compound, symmetry, case, functional, result, measured
AgGaSeS, Cc, -, HSE06, computed band gap 1.8 eV, "AgGaSeS (alloy, I-42d): band gap 2.33 eV (nanostructure, UV-vis absorption edge extrapolation)"
perovskite YGaO3, Pnma, -, HSE06, computed least direct gap 5.83 eV; computed band gap with spin-orbit coupling 5.83 eV; density 6.27 g/cm³; energy above competing phases 45 meV/atom, -
Zr8Ge7OsO32, I-4, -, r2SCAN, energy of formation -2.7 eV/atom, -
Cu2GeTe2Se, Cmc2_1, -, HSE06, computed band gap 0.4 eV, -
Ta6S, C2/c, (110) face, r2SCAN, work function 4.0 eV, -
Ru3Ta2Ce, P4/mmm, -, r2SCAN, density 12.87 g/cm³; energy above competing phases 4 meV/atom; cohesive energy 6.91 eV/atom; states at Fermi level 0.42 per eV per atom, -
Tl2CO3, C2/m, -, r2SCAN+rVV10, depth of the self-trapped hole's level 1.51 eV; hole self-trapping energy 0.51 eV, -
BaGe6, Cmcm, -, r2SCAN, bulk modulus 56 GPa, -
SnTi2O6, P4_2/mnm, -, derived from a search for surface states (r2SCAN), share of the crystal's semilocal gap that the face keeps 97 %, -
ilmenite-type MnGeO3, -, -, r2SCAN, bulk modulus 186 GPa, -
AlKSb4, Pnma, -, HSE06, computed band gap 0.7 eV, -
Bi8Y7Ca8SbSe32, C2/m, -, HSEsol, energy of formation -1.4 eV/atom, -
beta-NaFeO2-type SnMgN2, -, -, evGW0, computed band gap 2.7 eV, "SnMgN2 (alloy, Fm-3m): band gap 2.3 eV"
Ga2AsSe, P4/mmm, (101) face, PBEsol, work function 4.5 eV, -
β-Ga2O3, -, -, HSE06, energy of formation -2.0 eV/atom, "formation enthalpy -1089.1 kJ/mol, or -2.2576 eV/atom (monoclinic, 298 K)"
beta′-Mg9Si5, -, -, r2SCAN+rVV10, bulk modulus 63 GPa, -